First-principles data

Within DFT-PBEsol, the Bi_Ge defect in orthorhombic W2GeSi3 [#38] (16.7% Bi) is found to have a unit cell dimension a of 4.598 Å, a cell length b of 4.605 Å, a c-axis length of 7.996 Å, an average distance from the impurity site to the 10 nearest atoms of 2.753 Å and a relative change in volume per atom of 2.292 %.
Within DFT-PBEsol, the V_Zn^× defect (site 2 of 3) in trigonal Mg3Zn3S5Se [#156] (48-atom cell) is found to have a mean outward displacement of first-shell atoms from the defect site of 0.060 Å and a largest displacement of a host atom of 0.172 Å.
Within DFT-PBE, a (110) slab of orthorhombic PtCuAl4 [#67] (4.5 Å film) is found to have a workfunction of 4.37 eV.
Within DFT-PBEsol, the (001) surface of ZrTiO4 [P21] (5.1 Å film) is found to have a conduction band minimum below the vacuum level of 1.82 eV.
monoclinic HfTiO4 [#13] was studied in DFT-r2SCAN, where its volume equals 12.7 Å³/atom.
Within DFT-r2SCAN, B substituting for Si (next to 4 Si) in SiSn [I-4m2] (6.67% B) is found to have a unit cell dimension a of 4.145 Å, a c-axis length of 18.27 Å, an average distance from the impurity site to the 4 nearest atoms of 2.135 Å and a relative change in volume per atom of -2.841 %.
Within PET-MAD-S 1.6 (machine-learned potential), a (11-20) slab of rhombohedral CdZn4S5 [#160] (5.8 Å film) is found to have a γ_surf of 0.53 J m⁻².
Within PBE+D3(BJ), a two-dimensional crystal of orthorhombic Sb2Se3 [#62] (1 layer) is found to have a ⟨dNN⟩ of 2.716 Å, a vertical height h between the lowest and highest atoms of 6.250 Å, a unit cell dimension a of 3.991 Å and a cell length b of 9.717 Å.
Hf4Se7Te [Pm] was studied in PBE+D3(BJ), where its G_Hill equals 25.32 GPa, its Hill-averaged Young's modulus equals 60.79 GPa and its isotropic Poisson ratio (VRH) equals 0.200.
A two-dimensional crystal of rhombohedral CrBr3 (2 layers) was studied in HSEsol, where its IP equals 7.51 eV.
M'-YTaO4 [P2/c] was studied in DFT-PBEsol, where its average bond length from Y to its 7 closest atoms equals 2.334 Å.
A (010) slab of monoclinic ScMnAu4 [#12] (3.6 Å film) was studied in DFT-PBE, where its electronic DOS in a window of about ±0.2 eV centered on the Fermi energy equals 0.539 states/eV per atom, its spin polarisation near the Fermi level equals -30.68 % and its largest local spin magnetic moment μ_spin equals 4.151 μ_B.
Within DFT-PBEsol, the (10-10) surface of Zr2VN3 [P-3m1] (5.4 Å film) (remark: doubtful) is found to have an IP of 3.30 eV.
A (001) slab of ramsdellite MnO2 (9.2 Å film) was studied in DFT-PBEsol (remark: not the ground state), where its conduction band minimum below the vacuum level equals 6.19 eV. Experiment gives MnO2 (β, P42/mnm) an electron affinity of 5.29 eV (pyrolytic, high vacuum after heat treatment).
The Sb_Si defect (site 1 of 5) in monoclinic SnSi5Ge5C [#6] (1 in 10) was studied in DFT-PBEsol, where its electronic DOS in a window of about ±0.4 eV centered on the Fermi energy equals 0.137 states/eV per atom.
Within AM05, wolframite-type ScTaO4 is found to have a calculated width of the largest electronic gap close to EF of 4.100 eV and a calculated highest occupied to lowest unoccupied eigenvalue gap of 4.100 eV.
TiBiFeRuO6 [R3] was studied in SevenNet-l3i5 (machine-learned potential), where its volume equals 12.2 Å³/atom.
Within PBE+D3(BJ), the B_P^× defect in hexagonal AlBNP [#187] (under +1.5% of biaxial strain in the (0001) plane (on the ordered crystal's own axes), 48-atom cell) is found to have a mean outward displacement of first-shell atoms from the defect site of -0.137 Å and a largest displacement of a host atom of 0.137 Å.
Within DFT-PBE, a (11-20) slab of rhombohedral InGaO3 [#161] (7.9 Å film) (remark: doubtful: it includes the strain energy of another functional's geometry) is found to have a γ_surf of 1.00 J m⁻².
The V_Pd^× defect (next to 4 La, 4 Pd and 4 Pt) in tetragonal La2Pt3Pd3 [#115] (32-atom cell) was studied in DFT (LDA), where its mean outward displacement of first-shell atoms from the defect site equals -0.016 Å and its largest displacement of a host atom equals 0.083 Å.
The P_Si defect in cubic Si4GeC3 [#215] (6.25% P) was studied in DFT-PBEsol, where its electronic DOS in a window of about ±0.4 eV centered on the Fermi energy equals 0.060 states/eV per atom.
Within EAM (force field), a (010) slab of orthorhombic Mo4Ag [#69] (8.8 Å film) is found to have a γ_surf of 1.81 J m⁻².
A (11-20) slab of trigonal In2GaAlN4 [#156] (6.7 Å film) was studied in DFT-PBE, where its IP equals 5.45 eV.
The In_Mo defect (site 2 of 3) in monoclinic ZrMo3Te8 [#6] (1 in 6) was studied in DFT (LDA) (remark: doubtful: it includes the strain energy of another functional's geometry), where its substitution energy E_sub equals 1.32 eV.
Within HSE06@PBE, a sheet of BN [P-6m2] (1 layer) is found to have a calculated lowest direct band-gap energy E_dir of 6.115 eV. Experimentally, BN (hexagonal (h-BN), P63/mmc) has a smallest direct gap of 6.45 eV (film, doped, 300 K, photocurrent excitation spectroscopy).
orthorhombic Cs2SiCl3F3 [#42] was studied in DFT (LDA), where its volume equals 23.4 Å³/atom.
Within WC, the Cl_S defect (site 2 of 7) in trigonal Zn8S7Se [#156] (14.3% Cl) (remark: doubtful) is found to have a total spin magnetic moment of the cell of 0.225 μ_B and a largest local spin magnetic moment μ_spin of 0.104 μ_B.
The Sb_Se defect in trigonal Se [#152] (1 in 27) was studied in SevenNet-0+D3(BJ) (machine-learned potential), where its substitution energy E_sub equals -0.13 eV.
Within DFT-r2SCAN, the In_Zr^× defect (site 1 of 2) in rhombohedral ScInZr2N4 [#160] (32-atom cell) is found to have an electronic DOS in a window of about ±0.4 eV centered on the Fermi energy of 0.164 states/eV per atom.
Within PBE+D3(BJ), a two-dimensional crystal of triclinic H2CuSO5 [#2] (1 layer) (remark: doubtful) is found to have a hole conductivity effective mass (directional harmonic mean) of 1.837 mₑ.
S substituting for N (next to 3 Al and 3 Sc) in ScAlN2 [C2/m] (1 in 24) was studied in DFT-PBEsol, where its substitution energy E_sub equals 2.16 eV.
Within DFT-PBE, a (010) slab of monoclinic TaNbP2 [#8] (8.4 Å film) is found to have a γ_surf of 2.73 J m⁻².